DFT results

tetragonal MgV4Ru5 in P4/mmm, no. 123, (001) slab | the study of adsorption in HSE06+D4 (starting from r²SCAN's structures) | HSE06-D4 E_ad of O: -1.43 eV
ZnC6O8N2·2H2O in C2/c | r²SCAN+rVV10 | magnetic moment: 0.00 μ_B/atom
MgIn2N2 in R-3m | r²SCAN | theoretical bandgap: 0.58 eV
tetragonal Cu3SiTe4 in I-42m, no. 121 | r²SCAN+rVV10 | volume: 25.2 Å3/atom
monoclinic Ga4SnO8 in C2/m, no. 12 | r²SCAN+rVV10 | G-modulus: 73 GPa | E: 191 GPa
cubic Li2MgIn in Fm-3m, no. 225 | r²SCAN | E_form: -0.27 eV per atom
orthorhombic Pr3Cu4Sn4 in Immm, no. 71 | r²SCAN | volume: 22.2 Å3/atom
hexagonal La3IrCu5 in P-6m2, no. 187 | r²SCAN | G-modulus: 14 GPa | E: 41 GPa
rhombohedral CdGa4As4S in R3m, no. 160 | evGW0 | theoretical bandgap: 1.51 eV
PoO2 in Pbca | HSE | theoretical bandgap: 3.62 eV
hexagonal CaNi4Zn in P-6m2, no. 187, B interstitial | r²SCAN | E_bind (single B interstitial): -0.21 eV | volume change on inserting one B atom: 17.9 Å^3 | Δμ_tot of the cell upon incorporation of a single B atom: -1.52 Bohr magnetons
S4N2 in P42nm | r²SCAN+rVV10 | volume: 19.4 Å3/atom
GdFeO3-type YTiO3 | HSE | volume: 11.5 Å3/atom; vs experiment: volume = 11.47 Å³/atom (127 K, diffraction)
tetragonal Ti2NbGe2 in P4/mbm, no. 127, (111) slab | r²SCAN | surface energy per unit area: 2.01 J m-2
cubic Hf3NbO in Pm-3m, no. 221, (310) slab | r²SCAN+rVV10 | surface energy per unit area: 2.39 J m-2
tetragonal FeNi3Be2 in P4/mmm, no. 123 | r²SCAN | ρ: 7.28 g cm⁻³ | energy relative to competing phases: 12 meV atom⁻¹ | cohesive energy (E_coh): 4.69 eV per atom | density of states at the Fermi level: 0.34 per eV per atom
tetragonal Ho5Co2Bi in I4/mcm, no. 140 | r²SCAN+rVV10 (remark: 4f moments left out) | maximum atomic magnetic moment μ_max: 1.04 Bohr magnetons | μ_0M_s: 0.00 T | magnitude of the spin polarization at the Fermi level: 0.00 % | energy of the lowest non-ferromagnetic order relative to the ferromagnetic state: -18 meV per magnetic atom
monoclinic Cu2VO5 in P21/c, no. 14 | r²SCAN+U+rVV10 | E_form: -1.32 eV per atom
orthorhombic YMgCo2Ni2 in Imm2, no. 44 | r²SCAN | maximum atomic magnetic moment μ_max: 1.63 Bohr magnetons | μ_0M_s: 0.46 T | magnitude of the spin polarization at the Fermi level: 13 % | energy of the lowest non-ferromagnetic order relative to the ferromagnetic state: 35 meV per magnetic atom
tetragonal Fe3Pt4Cu in P4/mmm, no. 123 | r²SCAN | bulk modulus B_0: 216 GPa
monoclinic Y5Mo2O12 in C2, no. 5 | r²SCAN+U+rVV10 | E_form: -3.35 eV per atom
triclinic SrLa8Sc7O24 in P-1, no. 2 | HSE | ρ: 5.74 g cm⁻³ | energy relative to competing phases: 75 meV atom⁻¹
CaMnO3 in Pnma, (121) surface | r²SCAN+U | anion-site hydrogen adsorption energy ΔE_ads: -2.13 eV
rhombohedral Zr4C3N in R-3m, no. 166, F interstitial | r²SCAN | E_bind (single F interstitial): 0.83 eV | volume change on inserting one F atom: 11.6 Å^3 | Δμ_tot of the cell upon incorporation of a single F atom: 0.00 Bohr magnetons